Within r2SCAN, C16H14N2O (P21/m, monoclinic) is found to have an electronic band gap at the r2SCAN level without SOC of 1.65 eV.
In3PaSe6Sr2 (C2/m, monoclinic) was studied in r2SCAN, where its electronic band gap at the r2SCAN level without SOC equals 1.03 eV.
Within r2SCAN, Cl3RhSe6 (R-3c, rhombohedral) is found to have an electronic band gap at the r2SCAN level without SOC of 2.08 eV.
AtBr3In4 (Cmmm, orthorhombic) was studied in r2SCAN, where its electronic band gap at the r2SCAN level without SOC equals 0.97 eV.
Within r2SCAN, AlH3O3 (P212121, orthorhombic) is found to have an electronic band gap at the r2SCAN level without SOC of 6.70 eV.
CN2OSr2 (R-3m, rhombohedral) was studied in r2SCAN, where its electronic band gap at the r2SCAN level without SOC equals 4.06 eV.
SrTiSi2O7 (C2) was studied in r2SCAN, where its electronic band gap at the r2SCAN level without SOC equals 3.33 eV.
Within r2SCAN, BaN4ZnZr2 (Cmcm, orthorhombic) is found to have an electronic band gap at the r2SCAN level without SOC of 0.89 eV.
Cl6Cs2TlY (P21/c, monoclinic) was studied in r2SCAN, where its electronic band gap at the r2SCAN level without SOC equals 4.65 eV.
BCa2ClN2 (R-3m, rhombohedral) was studied in r2SCAN, where its electronic band gap at the r2SCAN level without SOC equals 3.53 eV. In experiments on BCa2ClN2 (Pnma), the band gap is 3.99 eV (powder, diffuse reflectance).
Br4In3Rb (Cmmm, orthorhombic) was studied in r2SCAN, where its electronic band gap at the r2SCAN level without SOC equals 1.70 eV.
AsRbSn (P3m1, trigonal) was studied in r2SCAN, where its electronic band gap at the r2SCAN level without SOC equals 0.58 eV.